compound; symmetry; system; functional; remark; result; experiment
ZrNbC2; P4/nmm; 2/2 SL; GGA-PBEsol; -; "near-Fermi-level density of states (DOS, window half-width ≈ 0.4 eV) 0.318 states/eV per atom; G_VRH 196.9 GPa; E_VRH 476.9 GPa; Poisson's ratio (Hill) 0.211; vL (polycrystal) 8.573 km/s; isotropic aggregate VS 5.191 km/s"; Zr0.5Nb0.5C (alloy, Fm-3m): Young's modulus 451 GPa (before irradiation)
rock-salt cadmium oxide; -; -; PBE+D3(BJ); doubtful; near-Fermi-level density of states (DOS, window half-width ≈ 0.4 eV) 0.047 states/eV per atom; -
zinc-blende Sn0.5Ge0.5; -; -; GGA-PBE; -; "near-Fermi-level density of states (DOS, window half-width ≈ 0.4 eV) 0.077 states/eV per atom; mixing energy relative to Ge and Sn in the Fd-3m structure 28.94 meV atom⁻¹"; -
Rh; Fm-3m; -; revPBE; -; near-Fermi-level density of states (DOS, window half-width ≈ 0.4 eV) 1.364 states/eV per atom; -
ordered Sr0.5Ca0.5Ga4; Cmmm; -; GGA-PBE; -; "near-Fermi-level density of states (DOS, window half-width ≈ 0.4 eV) 0.261 states/eV per atom; frequency of the highest optical mode at Γ in the computed cell 232.8 cm⁻¹; SrGa4–CaGa4 mixing energy (I4/mmm endmembers as reference) 1.759 meV atom⁻¹"; -
Mg3In; P63/mmc; -; SCAN; -; near-Fermi-level density of states (DOS, window half-width ≈ 0.4 eV) 0.401 states/eV per atom; -
pyrite-type SiP2; Pa-3; -; DFT-LDA; -; near-Fermi-level density of states (DOS, window half-width ≈ 0.4 eV) 0.136 states/eV per atom; -
ScPbSe2; P4/mmm; -; GGA-PBEsol; -; "near-Fermi-level density of states (DOS, window half-width ≈ 0.4 eV) 0.607 states/eV per atom; frequency of the highest optical mode at Γ in the computed cell 162.1 cm⁻¹; ScSe–PbSe mixing energy (Fm-3m endmembers as reference) 211.5 meV atom⁻¹"; -
rock-salt zirconium nitride; Fm-3m; -; GGA-PBEsol; -; "near-Fermi-level density of states (DOS, window half-width ≈ 0.4 eV) 0.323 states/eV per atom; G_VRH 162.5 GPa; E_VRH 406.1 GPa; elastic constant C11 600.1 GPa; elastic constant C12 105.4 GPa; elastic constant C44 121.9 GPa"; shear modulus 157 GPa (cubic rocksalt), Young's modulus 510 GPa (fcc), C11 471 GPa (rock salt), C12 88 GPa (rock salt), C44 138 GPa (295 K, neutron scattering)
LiMg; Cmme; 2/2 SL; r²SCAN; -; near-Fermi-level density of states (DOS, window half-width ≈ 0.4 eV) 0.371 states/eV per atom; -
Hf3NbC4; Pm-3m; -; GGA-PBE; doubtful; near-Fermi-level density of states (DOS, window half-width ≈ 0.4 eV) 0.216 states/eV per atom; -
CsCl-type YCu; -; -; r²SCAN; -; near-Fermi-level density of states (DOS, window half-width ≈ 0.4 eV) 0.605 states/eV per atom; -
C14 SrMg2; P63/mmc; cell parameters taken from BaMg2; revTPSS; -; near-Fermi-level density of states (DOS, window half-width ≈ 0.4 eV) 0.749 states/eV per atom; -
MgAl7; P-6m2; -; PBE+D3; -; near-Fermi-level density of states (DOS, window half-width ≈ 0.4 eV) 0.371 states/eV per atom; -
fcc iridium; Fm-3m; -; SCAN; -; near-Fermi-level density of states (DOS, window half-width ≈ 0.4 eV) 0.797 states/eV per atom; -
L12 scandium trialuminide; Pm-3m; -; GGA-PBEsol; -; "near-Fermi-level density of states (DOS, window half-width ≈ 0.4 eV) 0.329 states/eV per atom; G_VRH 75.42 GPa; E_VRH 177.7 GPa; elastic constant C11 189.6 GPa; elastic constant C12 43.09 GPa; elastic constant C44 76.88 GPa"; shear modulus 68.4 GPa (polycrystal, ultrasonic pulse echo), Young's modulus 166 GPa (295 K)
Ti2VB6; R-3m; -; DFT-LDA; -; "near-Fermi-level density of states (DOS, window half-width ≈ 0.4 eV) 0.266 states/eV per atom; G_VRH 269.1 GPa; E_VRH 615.8 GPa; frequency of the highest optical mode at Γ in the computed cell 946.3 cm⁻¹; TiB2–VB2 mixing energy (P6/mmm endmembers as reference) 4.089 meV atom⁻¹; Poisson's ratio (Hill) 0.144"; -
AlB2-type hafnium diboride; P6/mmm; -; optB88-vdW; -; near-Fermi-level density of states (DOS, window half-width ≈ 0.4 eV) 0.092 states/eV per atom; -
diamond-cubic germanium; -; -; GFN1-xTB (tight binding); -; near-Fermi-level density of states (DOS, window half-width ≈ 0.4 eV) 0.061 states/eV per atom; -
Zr3TiN4; Pm-3m; -; GGA-PBEsol; -; "near-Fermi-level density of states (DOS, window half-width ≈ 0.4 eV) 0.381 states/eV per atom; G_VRH 165.7 GPa; E_VRH 413.2 GPa; frequency of the highest optical mode at Γ in the computed cell 537.9 cm⁻¹; TiN–ZrN mixing energy (Fm-3m endmembers as reference) 53.83 meV atom⁻¹; Poisson's ratio (Hill) 0.247"; -
La3PbTe4; Pm-3m; -; GGA-PBEsol; -; "near-Fermi-level density of states (DOS, window half-width ≈ 0.4 eV) 0.606 states/eV per atom; G_VRH 21.93 GPa; E_VRH 58.19 GPa; frequency of the highest optical mode at Γ in the computed cell 148.8 cm⁻¹; Poisson's ratio (Hill) 0.327; vL (polycrystal) 3.463 km/s"; -
ZrTaC2; P4/nmm; 2/2 SL; GGA-PBE; -; near-Fermi-level density of states (DOS, window half-width ≈ 0.4 eV) 0.259 states/eV per atom; -
ordered Mg0.25Zn0.75; P63/mmc; -; LAK; -; near-Fermi-level density of states (DOS, window half-width ≈ 0.4 eV) 0.219 states/eV per atom; -
B1 zirconium carbide; -; -; BLYP; -; "near-Fermi-level density of states (DOS, window half-width ≈ 0.4 eV) 0.165 states/eV per atom; intraband plasma frequency ωp (isotropic average) 3.032 eV; bulk resistivity × MFP, directional mean 33.73 10⁻¹⁶ Ω m²"; -
rhombohedral bismuth; R-3m; -; rSCAN; doubtful; near-Fermi-level density of states (DOS, window half-width ≈ 0.4 eV) 0.143 states/eV per atom; -
L10 AgPd; -; -; GGA-PBEsol; -; "near-Fermi-level density of states (DOS, window half-width ≈ 0.4 eV) 0.551 states/eV per atom; G_VRH 50.87 GPa; E_VRH 137.8 GPa; frequency of the highest optical mode at Γ in the computed cell 205.1 cm⁻¹; mixing energy relative to Ag and Pd in the Fm-3m structure -33.82 meV atom⁻¹; Poisson's ratio (Hill) 0.354"; -
fcc lithium; -; -; GGA-PBEsol; -; "near-Fermi-level density of states (DOS, window half-width ≈ 0.4 eV) 0.515 states/eV per atom; frequency of the highest optical mode at Γ in the computed cell 350.0 cm⁻¹"; -
B2 Mo0.5W0.5; -; -; GGA-PBEsol; -; "near-Fermi-level density of states (DOS, window half-width ≈ 0.4 eV) 0.529 states/eV per atom; G_VRH 144.0 GPa; E_VRH 373.2 GPa; frequency of the highest optical mode at Γ in the computed cell 242.4 cm⁻¹; mixing energy relative to Mo and W in the Im-3m structure -11.41 meV atom⁻¹; Poisson's ratio (Hill) 0.296"; -
TiRu2; I4/mcm; cell parameters taken from TiSb2; GGA-PBEsol; -; near-Fermi-level density of states (DOS, window half-width ≈ 0.4 eV) 1.667 states/eV per atom; -
TaTiC2; P4/mmm; 1 + 1 superlattice; GGA-PBE; doubtful; near-Fermi-level density of states (DOS, window half-width ≈ 0.4 eV) 0.298 states/eV per atom; -
RhPt3; Pm-3m; -; GGA-PBEsol; -; "near-Fermi-level density of states (DOS, window half-width ≈ 0.4 eV) 1.570 states/eV per atom; G_VRH 97.57 GPa; E_VRH 263.3 GPa; frequency of the highest optical mode at Γ in the computed cell 210.4 cm⁻¹; mixing energy relative to Pt and Rh in the Fm-3m structure -8.453 meV atom⁻¹; Poisson's ratio (Hill) 0.349"; RhPt3 (alloy, Fm-3m): Young's modulus 201.3 GPa (compiled from Darling)
ZrTa3C4; Pm-3m; -; r²SCAN; -; near-Fermi-level density of states (DOS, window half-width ≈ 0.4 eV) 0.281 states/eV per atom; -